Computed values

ordered In0.5Ga0.125Al0.375As (P-4m2), on the lattice of In4GaAl3Sb8 by PBEsol -> calculated band gap Eg 0.00 eV
YRhTe (F-43m), -1.6% biaxial strain in the (111) plane by r2SCAN0 -> calculated band gap Eg 1.71 eV
SbF3 (Ama2), at 0.5 GPa by GW (G₀W₀@PBEsol) -> calculated band gap Eg 6.79 eV [expt.: SbF3 (Ama2) at ambient pressure: optical gap = 4.3 eV (UV-vis-NIR absorption edge)]
WRh (Pmma), +2.4% biaxial strain in the (010) plane by r2SCAN -> calculated band gap Eg 0.00 eV [expt.: unstrained WRh (phase not stated): band gap = 0 eV (a metal, no gap)]
ZnIn2S2Se2 (P1), at 8 GPa by r2SCAN+SOC -> calculated band gap Eg 1.75 eV
ordered AlP0.4As0.4Sb0.2 (R3m) by HSE06 -> calculated band gap Eg 0.88 eV
Ti3Cu2Pd (P4/mmm) by PBEsol -> calculated band gap Eg 0.00 eV
VCo3Ga2 (P4/mmm) by PBEsol -> calculated band gap Eg 0.00 eV
Zn3Cd3SeTe5 (P3m1) by HSE06 -> calculated band gap Eg 1.16 eV
tetragonal YC2 (I4/mmm) by HSE06 -> calculated band gap Eg 0.00 eV [expt.: band gap = 0 eV (a metal, no gap)]
MgZn5Te6 (P3m1), -0.8% biaxial strain in the (10-10) plane by HSE06 -> calculated band gap Eg 2.28 eV
TaNi6Sn (P4/mmm) by HISS -> calculated band gap Eg 0.00 eV
La4Sc (R-3m), at 0.5 GPa by WC -> calculated band gap Eg 0.00 eV
KNa2Au3P2 (R-3m), +1.5% shear strain between [1-100] and [0001] by DSH -> calculated band gap Eg 1.22 eV
lautite (CuAsS) (Pnma) by vdW-DF-cx -> calculated band gap Eg 0.00 eV
Ta3Ru4Cu (Pmmm) by HISS+SOC -> calculated band gap Eg 0.00 eV
NbTaW2Si2 (Fmm2), on the lattice of HfTaW2Si2 by AM05 -> calculated band gap Eg 0.00 eV
SrMg2PAs (P3m1), on the lattice of CaMg2PAs by PBEsol -> calculated band gap Eg 1.07 eV
LaPtGaN (P4/nmm) by HSE03 -> calculated band gap Eg 0.00 eV
CuAl5 (Pmmm), on the lattice of AgAl5 by optPBE-vdW -> calculated band gap Eg 0.00 eV
TlHfS2Cl (P21/m) by HISS -> calculated band gap Eg 2.57 eV
TiMoGe (Pmmn) by WC -> calculated band gap Eg 0.00 eV
NaIF2 (P63/mmc) by DD-r2SCANH+SOC -> calculated band gap Eg 3.53 eV
LaEuPo2 (P4/mmm), +0.75% shear strain between [001] and [100] by HSE06 -> calculated band gap Eg 0.00 eV
MoCoRh5Al (Pmmm) by r2SCAN -> calculated band gap Eg 0.00 eV
Mg2NbPd3 (P4/mmm), -1% biaxial strain in the (100) plane by HSE06 -> calculated band gap Eg 0.00 eV
Sr3ZrAl2O9 (P-3m1) by HSE06 -> calculated band gap Eg 0.00 eV
In3GaAlP5 (R3m) by PBEsol -> calculated band gap Eg 0.75 eV
Cs2SeI4 (I4/mmm) by DD-RSH-CAM -> calculated band gap Eg 3.58 eV
Sr2BiSbO6 (R-3) by HSE06 -> calculated band gap Eg 3.37 eV
Ca2AgO6I (R3), +3% uniaxial strain along [1-100] by GW (G₀W₀@HSE06) -> calculated band gap Eg 3.84 eV
ordered Ga1.5Al0.5Se0.5TeS1.5 (Cm) by HSE06 -> calculated band gap Eg 0.60 eV